{"formula": "beta-Sn3N4", "sg": "P63/m", "measured": "Sn3N4 (γ, spinel, Fd-3m): band gap = 1.55 eV", "xc": "HSE06", "calculated band gap [eV]": 1.40}
{"formula": "Pb4Se4SnTe", "sg": "#160", "case": "(11-20) surface plane, film thickness 4.3 Å", "measured": "bulk Pb4Se4SnTe (alloy, Fm-3m): band gap = 0.14 eV (300 K, handbook value)", "xc": "PW91", "calculated band gap [eV]": 1.28}
{"formula": "BrINbO", "sg": "#5", "case": "2D sheet, layer count 2", "xc": "HSE06@PBE", "calculated band gap [eV]": 1.60}
{"formula": "ordered Ga0.2Al0.8As", "sg": "#8", "case": "(010) surface plane, film thickness 8.0 Å", "xc": "r²SCAN", "calculated band gap [eV]": 1.48}